Formula  Space group  System  Theory  Remark  Result  expt.
La₂CuCoO₆  P2₁/c  -  HSE06  -  calculated smallest valence-to-conduction band separation at the same k-point 1.63 eV; calculated band gap including spin-orbit coupling 1.55 eV  -
AgIn₃As₂Te₂  P4̄m2  neutral Te monovacancy, tellurium-rich environment  r2SCAN+rVV10  -  formation enthalpy 2.1 eV  -
ScCo2Sb  Fm-3m  -  r²SCAN  -  formation enthalpy -0.4 eV per atom  -
Li₂H₄TeO₆  C2/m  (001) face  r2SCAN+rVV10  perhaps lowered by a distortion  surface energy σ 0.8 J/m2  -
Mg6Zn7GaTe7Se7  R3  (10-11) surface  r²SCAN  -  surface energy σ 0.5 J/m2  -
Bi₁₀Cu₁₁Sb₂S₂₃  Pm  -  r²SCAN  -  mass density 6.00 g/cm³; energy relative to the most stable decomposition products 41 meV atom⁻¹; cohesive energy 3.33 eV per atom; DOS at E_F 0.24 per eV per atom  -
Tl₂ZrO₃  Pnma  -  HSE06  -  calculated smallest valence-to-conduction band separation at the same k-point 2.71 eV; calculated band gap including spin-orbit coupling 2.63 eV  -
Ca₃WO₆  R3̄  -  r2SCAN+rVV10  -  calculated energy band gap 3.8 eV  Ca3WO6 (P21/c): band gap 3.6 eV (powder, diffuse reflectance)
CsAuGa₂S₄  P2/m  -  r2SCAN+rVV10  -  calculated energy band gap 3.1 eV  -
CaSn₂Te₃  P3̄m1  temperature: 300, doping: 20  r²SCAN  -  Fermi surface complexity factor at 300 K for a hole concentration of 10²⁰ cm⁻³ 1.1; (S²σ)_max for hole doping (CRTA, τ = 10 fs, T = 300 K) 1.7 μW/(cm K²); p-type PF_max (best axis, 300 K, τ = 10 fs) 2.3 μW/(cm K²); peak σS² along the most favourable axis relative to σS² along the least favourable axis at equal p-type doping (300 K) 3.4  -
Cd₄MnTeSe₄  I4̄  (210) face  band alignment (HSE06, as a correction to r2SCAN+rVV10)  -  lower of the HSE06 electron and hole injection barriers from CdTe -0.29 eV; VBO for holes coming from CdTe (HSE06, most stable face) 0.20 eV; E_CBM − E_CBM(CdTe) for the most stable facet in HSE06 -0.29 eV  -
SrMgTe₂  R3̄m  -  r2SCAN+rVV10  -  mass density 4.88 g/cm³; energy relative to the most stable decomposition products 57 meV atom⁻¹; cohesive energy 3.67 eV per atom  -